| formula | space group | theory | bulk modulus [GPa] | experiment |
|---|---|---|---|---|
| Ga3Sr3Si2GeH3 | R3 | PET-OMAD-S (machine-learned potential) | 51 | - |
| V2Ta Laves phase | Fd-3m | GGA-PBEsol | 213 | bulk modulus = 194 GPa (resonant ultrasound spectroscopy) |